{"formula": "Sn2GePb", "sg": "Pm", "xc": "rev-vdW-DF2", "mean atomic volume [Å^3/atom]": 34.4}
{"formula": "Al2Pd3Ti", "sg": "P-3m1, trigonal", "xc": "PBE", "mean atomic volume [Å^3/atom]": 15.1}
{"formula": "AuIrMo6", "sg": "Pm-3, cubic", "case": "(110) plane strained biaxially by +3%", "xc": "PBE", "mean atomic volume [Å^3/atom]": 16.3}
{"formula": "β-Sn3N4", "sg": "P63/m", "case": "-1.5% uniaxial strain along [0001]", "xc": "PBE", "mean atomic volume [Å^3/atom]": 17.0}
{"formula": "Cu4PtPdCo2", "sg": "P4mm, tetragonal", "xc": "CHGNet 0.3.0 (machine-learned potential)", "mean atomic volume [Å^3/atom]": 12.6}
{"formula": "AlCuRbN2", "sg": "P-4m2, tetragonal", "xc": "PET-OMat-S (machine-learned potential)", "mean atomic volume [Å^3/atom]": 17.0}
{"formula": "Ni2PdZrSi4", "sg": "Pm, monoclinic", "case": "(001) plane strained biaxially by +1.5%", "xc": "PBEsol", "mean atomic volume [Å^3/atom]": 14.1}
{"formula": "AlCuK4F8", "sg": "C2/m, monoclinic", "case": "(001) plane strained biaxially by -2%", "xc": "PET-OMat-S (machine-learned potential)", "mean atomic volume [Å^3/atom]": 16.0}
{"formula": "Al11Ni2TaTi2", "sg": "P4mm, tetragonal", "case": "(100) plane strained biaxially by +3%", "xc": "EAM (force field)", "mean atomic volume [Å^3/atom]": 16.3}
{"formula": "Au2Mn", "sg": "I4/mmm, tetragonal", "xc": "SevenNet-l3i5 (machine-learned potential)", "mean atomic volume [Å^3/atom]": 17.0}
{"formula": "Ga2Se2Te", "sg": "R3m, rhombohedral", "xc": "PBE+D3(BJ)", "mean atomic volume [Å^3/atom]": 23.0, "observed": "Ga2Se2Te (I41md): volume = 28.26 Å³/atom (diffraction)"}
{"formula": "Mn2ScNaO6", "sg": "I-42m, tetragonal", "xc": "MACE-MPA-0 (machine-learned potential)", "remark": "not the ground state", "mean atomic volume [Å^3/atom]": 10.4}
{"formula": "SnWO5", "sg": "I4mm", "case": "at 1.5 GPa", "xc": "PET-OMAD-S (machine-learned potential)", "mean atomic volume [Å^3/atom]": 18.3}
{"formula": "Ga2InSbAs2", "sg": "P3m1, trigonal", "xc": "PBE+D3(BJ)", "mean atomic volume [Å^3/atom]": 26.8}
{"formula": "PbPdCo2O4", "sg": "P2/m", "case": "-1.5% uniaxial strain along [010]", "xc": "PET-OMat-S (machine-learned potential)", "mean atomic volume [Å^3/atom]": 11.6}
{"formula": "W3Ti2", "sg": "I4/mmm", "xc": "EAM (force field)", "mean atomic volume [Å^3/atom]": 16.5}
{"formula": "AlScO3", "sg": "R32, rhombohedral", "case": "+1.2% uniaxial strain parallel to [0001]", "xc": "rigid-ion Morse (force field)", "mean atomic volume [Å^3/atom]": 10.2, "observed": "unstrained AlScO3 (Pnma): volume = 9.30 Å³/atom (diffraction)"}
{"formula": "TaSSe", "sg": "P6_3mc, hexagonal", "case": "pressurized to 1 GPa", "xc": "rev-vdW-DF2", "mean atomic volume [Å^3/atom]": 20.4}
{"formula": "TiOF", "sg": "R-3m, rhombohedral", "case": "(0001) plane strained biaxially by +1%", "xc": "PBEsol", "mean atomic volume [Å^3/atom]": 10.0}
{"formula": "NaLaZr2O6", "sg": "Pmma", "case": "+2.4% biaxial strain in the (010) plane", "xc": "CHGNet 0.3.0 (machine-learned potential)", "mean atomic volume [Å^3/atom]": 14.3}
{"formula": "Ir4Cr2Ba2Ge3", "sg": "Cmcm, orthorhombic", "xc": "PBE", "mean atomic volume [Å^3/atom]": 21.1}
{"formula": "CoFe7", "sg": "Immm, orthorhombic", "case": "(001) plane strained biaxially by -0.5%", "xc": "MACE-MPA-0 (machine-learned potential)", "mean atomic volume [Å^3/atom]": 11.8}
{"formula": "MgCdTe2", "sg": "R3m", "xc": "PBE+D3(BJ)", "mean atomic volume [Å^3/atom]": 33.5}
{"formula": "NiWNbSi6", "sg": "I4mm, tetragonal", "xc": "PBE", "mean atomic volume [Å^3/atom]": 13.6}
{"formula": "ScSb3Se2Te4", "sg": "R3m, rhombohedral", "xc": "MACE-MPA-0+D3(BJ) (machine-learned potential)", "mean atomic volume [Å^3/atom]": 29.0}
{"formula": "CoRh2CuAl8", "sg": "Cmmm", "xc": "CHGNet 0.3.0 (machine-learned potential)", "mean atomic volume [Å^3/atom]": 16.1}
{"formula": "TiHfB2", "sg": "Pmn2_1, orthorhombic", "xc": "PET-OMAD-S (machine-learned potential)", "mean atomic volume [Å^3/atom]": 11.6}
{"formula": "RbK3SeTe4", "sg": "Imm2, orthorhombic", "case": "(001) plane strained biaxially by -1.5%", "xc": "PBE", "mean atomic volume [Å^3/atom]": 42.5}
{"formula": "Ag3Sb", "sg": "Pmm2, orthorhombic", "case": "-1.6% uniaxial strain parallel to [100]", "xc": "LDA", "mean atomic volume [Å^3/atom]": 18.1, "observed": "unstrained Ag3Sb (Pmm2): volume = 18.69 Å³/atom (diffraction)"}
{"formula": "GeSi2", "sg": "Cm, monoclinic", "case": "+0.8% uniaxial strain parallel to [010]", "xc": "PET-OMat-S (machine-learned potential)", "mean atomic volume [Å^3/atom]": 23.3}
{"formula": "LuAu2In", "sg": "Fm-3m", "case": "-1.5% biaxial strain in the (001) plane", "xc": "SevenNet-l3i5 (machine-learned potential)", "mean atomic volume [Å^3/atom]": 20.6, "observed": "unstrained LuAu2In (Fm-3m): volume = 19.84 Å³/atom (diffraction)"}
{"formula": "GaIn2P2As", "sg": "P3m1, trigonal", "xc": "PBEsol", "mean atomic volume [Å^3/atom]": 24.5}